Calculated properties

With r²SCAN, we obtain for Ir2Rh3Ca2B4 [Fmmm, no. 69] a shear modulus of elasticity of 95.9 GPa, a modulus of elasticity in tension of 245 GPa, a Poisson's ratio σ of 0.28, a calculated density of 8.99 g/cm^3, a bulk modulus under hydrostatic loading of 180 GPa and a universal anisotropy index A^U of 0.32. Calculations on RhLa2CaSr [P4/mmm, no. 123] with r²SCAN yield a shear modulus of elasticity of 17.0 GPa, a modulus of elasticity in tension of 43.7 GPa, a Poisson's ratio σ of 0.29, a calculated density of 4.45 g/cm^3, a bulk modulus under hydrostatic loading of 33.6 GPa and a universal anisotropy index A^U of 0.24. Calculations on MoTe2 [P-6m2, no. 187] with r²SCAN+rVV10 yield a shear modulus of elasticity of 21.2 GPa, a modulus of elasticity in tension of 53.5 GPa, a Poisson's ratio σ of 0.26, a calculated density of 7.46 g/cm^3, a bulk modulus under hydrostatic loading of 29.9 GPa and a universal anisotropy index A^U of 4.7. In the lab, MoTe2 (P63/mmc) shows a density of 7.7 g/cm³ and a bulk modulus of 39.41 GPa (powder, synchrotron X-ray diffraction in a diamond anvil cell). With r²SCAN, we obtain for MoSi [Cmcm] a shear modulus of elasticity of 124 GPa, a modulus of elasticity in tension of 314 GPa, a Poisson's ratio σ of 0.27, a calculated density of 7.34 g/cm^3, a bulk modulus under hydrostatic loading of 221 GPa and a universal anisotropy index A^U of 0.37.